First-principles data

According to HSE06, Y3AlSb4 (R3m, #160) has a calculated direct gap Eg,dir of 1.494 eV. At the PET-MAD-S 1.6 (machine-learned potential) level, K2GeCl6 (I4/m, #87) shows a formation enthalpy of -1.61 eV atom⁻¹. According to WC, Nb4Au (I4/m) has a mean density of states in a window of roughly ±0.4 eV centred on EF of 1.005 states/eV per atom. At the PET-OMAD-S (machine-learned potential) level, B4As3P (P-43m) shows a K0 of 141 GPa. According to vdW-DF-cx, Sr2AlNbO6 (Fm-3m, #225) has a formation enthalpy of -3.34 eV atom⁻¹. According to PET-OMat-S (machine-learned potential), MoFeCoPb (F-43m) has a formation enthalpy of 0.52 eV atom⁻¹. According to PBEsol, Cu2HgBr2ClI (P1) has a harmonic mean of the directional hole effective masses of 0.594 m0, an arithmetic mean of the Voigt and Reuss shear moduli of 7.95 GPa, an E_VRH of 21.03 GPa, a maximum phonon frequency at Γ (simulation cell) of 246.3 1/cm, a Cu2HgBr3I–Cu2HgCl3I mixing energy (P1 endmembers as reference) of -0.256 meV atom⁻¹ and a ν (Hill average) of 0.323. In the lab, NiWO4 (P2/c) shows an ordered moment of 2.25 μB (for Ni, by neutron diffraction, on a single crystal). At the HSE06 level, wolframite NiWO4 ((100) plane strained biaxially by +1.5%) (remark: not the ground state) shows a largest on-site spin moment of 1.762 Bohr magnetons, an E_strained − E_unstrained of 4.171 meV atom⁻¹ and a direction-averaged in-plane stress σip (positive for tension) of 4.216 GPa.